Calculated properties

* Ti$_{4}$GaS$_{8}$ [F-43m]: r2SCAN meta-GGA cell length a 9.969 Å, ρ 3.471 g/cc, average nearest-neighbor distance 2.342 Å, shortest nearest-neighbor distance 2.286 Å
* MgAl$_{2}$GeO$_{6}$ [C2/c], substitutional Au on the Mg site, site fraction 1/4: HSE06 hybrid DFT cell length a 8.766 Å, lattice parameter b 10.43 Å, unit-cell parameter c 5.584 Å, average bond length at the dopant site (6 nearest neighbors) 2.422 Å, relative change in volume per atom 2.410 %
* ZrVGe [I4/mmm]: r2SCAN meta-GGA cell length a 3.735 Å, unit-cell parameter c 14.52 Å; vs experiment: a = 3.75 Å
* Sr$_{2}$CaO$_{3}$ [Fddd]: r2SCAN meta-GGA cell length a 7.149 Å, lattice parameter b 10.11 Å, unit-cell parameter c 21.43 Å
* W2MoS5Te [P3m1], P substituting for S (site 2 of 5), 1 in 20: r2SCAN+D3(BJ) cell length a 3.238 Å, unit-cell parameter c 18.73 Å, average bond length at the dopant site (3 nearest neighbors) 2.427 Å, relative change in volume per atom -0.887 %
* C15 TiCo$_{2}$, substitutional Ge on the Ti site, x_Ge = 12.5%: r2SCAN meta-GGA cell length a 6.676 Å, average bond length at the dopant site (16 nearest neighbors) 2.792 Å, relative change in volume per atom 4.513 %
* YSO [Cmce]: HSE06 hybrid DFT cell length a 12.41 Å, lattice parameter b 5.649 Å, unit-cell parameter c 5.641 Å, ρ 4.600 g/cc, average nearest-neighbor distance 2.182 Å, shortest nearest-neighbor distance 2.079 Å
* LaAlSe$_{3}$ [C2/m]: r2SCAN meta-GGA cell length a 12.77 Å, lattice parameter b 9.236 Å, unit-cell parameter c 4.517 Å
* A15 Mo$_{3}$Ge [Pm-3n], substitutional Nb on the Ge site, x_Nb = 12.5%: r2SCAN meta-GGA cell length a 4.957 Å, average bond length at the dopant site (12 nearest neighbors) 2.809 Å, relative change in volume per atom 1.333 %
* Ca$_{6}$PtO$_{8}$ [Fm-3m], substitutional N on the O site (6-fold site), site fraction 1/32: DFT (PBEsol) cell length a 9.426 Å, average bond length at the dopant site (6 nearest neighbors) 2.360 Å, relative change in volume per atom 0.495 %
* Cu$_{2}$PSe$_{4}$ [I-42m]: r2SCAN meta-GGA cell length a 5.668 Å, unit-cell parameter c 9.809 Å
* In$_{2}$GeSiO$_{7}$ [Cm], substitutional Sn on the In site, site fraction 1/6: r2SCAN meta-GGA cell length a 6.771 Å, lattice parameter b 8.716 Å, unit-cell parameter c 4.814 Å, average bond length at the dopant site (6 nearest neighbors) 2.087 Å, relative change in volume per atom 0.956 %
* Nb$_{6}$PdGa [Pm-3]: r2SCAN meta-GGA cell length a 5.169 Å
* AgNi$_{2}$VS$_{4}$ [P-42m], substitutional Cd on the vanadium site, site fraction 1/4: r2SCAN meta-GGA cell length a 5.373 Å, unit-cell parameter c 5.799 Å, average bond length at the dopant site (4 nearest neighbors) 2.493 Å, relative change in volume per atom 1.220 %
* FeIr2Zn [P4/mmm], In substituting for Zn, 1 in 8: DFT (PBEsol) cell length a 2.726 Å, unit-cell parameter c 7.168 Å, average bond length at the dopant site (12 nearest neighbors) 2.760 Å, relative change in volume per atom 1.627 %
* CaMg$_{2}$S$_{3}$ [Immm]: r2SCAN meta-GGA cell length a 3.779 Å, lattice parameter b 5.443 Å, unit-cell parameter c 11.37 Å
* 1T-tantalum disulfide, substitutional Mo on the Ta site, site fraction 1/9: r2SCAN+D3(BJ) cell length a 3.357 Å, unit-cell parameter c 5.954 Å, relative change in volume per atom 0.104 %
* TiCoPtAl [R3m], substitutional Pd on the Pt site, site fraction 1/8: DFT (PBEsol) cell length a 4.255 Å, unit-cell parameter c 10.41 Å, average bond length at the dopant site (8 nearest neighbors) 2.596 Å, relative change in volume per atom -0.112 %
* SrBi$_{2}$S$_{4}$ [Cmcm], substitutional As on the S site (next to 4 Bi), x_As = 6.25%: HSE06 hybrid DFT cell length a 4.059 Å, lattice parameter b 13.34 Å, unit-cell parameter c 13.73 Å, average bond length at the dopant site (4 nearest neighbors) 2.915 Å, relative change in volume per atom 1.464 %
* stannite copper cadmium tin sulfide, substitutional P on the Sn site, site fraction 1/4: r2SCAN meta-GGA cell length a 5.565 Å, unit-cell parameter c 10.75 Å, average bond length at the dopant site (4 nearest neighbors) 2.249 Å, relative change in volume per atom -1.833 %
* Ba2TaS2Se2 [I4/mmm]: r2SCAN meta-GGA cell length a 4.818 Å, unit-cell parameter c 16.46 Å
* Ga$_{2}$Te$_{2}$BrI [Cm]: r2SCAN+D3(BJ) cell length a 15.43 Å, lattice parameter b 4.124 Å, unit-cell parameter c 7.201 Å
* Ge$_{9}$Si$_{7}$ [Cm], substitutional Al on the Ge site (site 8 of 9), site fraction 1/18: r2SCAN meta-GGA cell length a 13.07 Å, lattice parameter b 3.919 Å, unit-cell parameter c 13.70 Å, average bond length at the dopant site (4 nearest neighbors) 2.463 Å, relative change in volume per atom 0.426 %
* Ga$_{2}$AlP$_{3}$ [P3m1], substitutional Zn on the Al site (site 1 of 2), site fraction 1/8: DFT (PBEsol) cell length a 3.846 Å, unit-cell parameter c 18.89 Å, average bond length at the dopant site (4 nearest neighbors) 2.346 Å, relative change in volume per atom -0.224 %